First-principles data

Calculations on ZnZrF6 (zinc fluorozirconate) (space group Fm-3m, no. 225) with PBE yield a bulk modulus K of 79 GPa. Calculations on NaNbO3 (space group Amm2) with LDA yield a mean high-frequency relative permittivity of 5.348. With AM05, we obtain for Ag2 Ge1 Pb1 Te4 (space group Ama2, no. 40) a calculated lowest direct bandgap of 0.514 eV. With PBEsol, we obtain for Pr2CuO4 (space group I4/mmm) (+3.6% shear strain between [100] and [001]) an average nearest-neighbor distance of 2.151 angstrom, a shortest O–X distance (X in the first shell) of 1.955 angstrom and a largest O–ligand distance in the first coordination shell of 2.322 angstrom. Calculations on F1 Li2 N1 (space group P-6m2, no. 187) (at 5 gigapascals) with SevenNet-l3i5 (machine-learned potential) (remark: doubtful: it relaxed to a cell whose proportions differ from the given one's by over 8%) yield a volume per atom of 9 Å^3/atom. With HSEsol, we obtain for a sheet of Mg1 P2 S6 Zr1 (same cell size and shape as MgP2TiS6) a calculated band gap of 0.0 eV. With MEAM (force field), we obtain for FeAl (iron monoaluminide) (space group Pm-3m, no. 221) ((001)-plane biaxial strain: -1.2%) (remark: without LO-TO splitting) a maximum zone-center phonon frequency (no LO-TO splitting) of 234 cm^-1. Calculations on As4 Mo1 Nb1 (space group Cm, no. 8) with r²SCAN yield a near-Fermi-level density of states (DOS, window half-width ≈ 0.2 eV) of 0.463 states/eV per atom. Calculations on Sr2NbSnO6 (space group P4/mmm) with CHGNet 0.3.0 (machine-learned potential) yield a volume per atom of 14 Å^3/atom. Calculations on TiTa2Nb2Ru5 (space group P4/mmm) (+1.5% biaxial strain in the (001) plane) with r²SCAN yield a volume per atom of 16 Å^3/atom. Calculations on InTe (indium(II) telluride) (space group R3m, no. 160) with CHGNet 0.3.0+D3(BJ) (machine-learned potential) (remark: doubtful: it relaxed to a cell whose proportions differ from the given one's by over 8%) yield a volume per atom of 35 Å^3/atom. Experimentally, InTe (Fm-3m) has a volume of 29.22 Å³/atom (diffraction). Calculations on cubic yttrium(III) oxide (space group Ia-3, no. 206) with PBE yield an average electron effective mass of 0.54 mₑ. Calculations on Fe2 Ir1 Pd1 (space group P4/mmm, no. 123) ((001)-plane biaxial strain: +1.6%) with RPBE yield a net spin moment of 0.0 Bohr magnetons per atom. With SevenNet-l3i5 (machine-learned potential), we obtain for FeSi-type ruthenium monosilicide (space group P213, no. 198) a volume per atom of 13 Å^3/atom. With RPBE+D3, we obtain for Hg2SSe (space group P-4m2) a volume per atom of 28 Å^3/atom. With PBE, we obtain for Ca1 O2 Ru1 Se1 (space group P4/mmm, no. 123) (at 15 gigapascals) an a of 3.825 angstrom, a c-axis lattice parameter of 4.949 angstrom, a D_calc of 5.781 g/cm^3, an average nearest-neighbor distance of 2.183 angstrom, a shortest Se–X distance (X in the first shell) of 2.474 angstrom and a largest Se–ligand distance in the first coordination shell of 2.705 angstrom.